Formula; Symmetry; System; Method; Remark; Result; expt.
GaAlN2; P3m1; (11-20) surface, 9.5 Å film; HSE06@PBE; -; ionization potential (IP) 6.71 eV; -
LiAgSe; P21; (100) surface, 4.1 Å film; vdW-DF-cx; -; calculated band gap Eg 1.49 eV; -
rhombohedral LiAgTa2O6; No. 146; Cd_Ag, 1 of 4 replaced; PET-MAD-S 1.6 (machine-learned potential); -; substitutional energy -0.94 eV; -
tetragonal SrCu2As2; No. 139; Au_Cu, 1 of 10 replaced; MACE-MPA-0 (machine-learned potential); -; substitutional energy 0.12 eV; -
2H-WS2; No. 194; Cl_S, +2.4% (0001) epitaxial strain, dopant fraction 1/16; MACE-MPA-0+D3(BJ) (machine-learned potential); -; substitutional energy 0.56 eV; -
orthorhombic ZnSiN2; -; -; DFT (PBE); -; V/N 10.6 Å³ per atom; -
eta-AuSn4; Ccce; -; DFT (PBEsol); -; heat of formation -0.13 eV atom⁻¹; AuSn4 (phase not stated): formation enthalpy -9.25 kcal/mol (298.15 K)
rhombohedral ScNbC2 (11-20) surface; No. 166; d_slab = 7.9 Å; DFT (PBEsol); -; near-Fermi-level density of states (DOS, window half-width ≈ 0.2 eV) 0.385 states/eV per atom; -
tetragonal CdZn4Se5 (100) surface; No. 119; d_slab = 4.1 Å; DFT (PBE); -; EA 3.58 eV; -
rhombohedral InGaN2; No. 160; -; HSE06@PBE; -; "calculated largest spacing between adjacent energy levels near the Fermi level 1.161 eV; calculated gap between the highest occupied and lowest unoccupied levels 1.161 eV"; In0.5Ga0.5N (alloy, wurtzite, P63mc): band gap 1.75 eV (film, 295 K, optical absorption)
PdSe2; Pa-3; neutral Se-on-Pd antisite, 24-atom cell, Se-rich; DFT (PBEsol); doubtful: it includes the strain energy of another functional's geometry; E_form 0.76 eV; -
monoclinic MgZn4Te5; No. 8; neutral V_Te (site 3 of 5), 30-atom simulation cell, with respect to the elemental phases; DFT (PBE); doubtful: it includes the strain energy of another functional's geometry; E_form 2.78 eV; -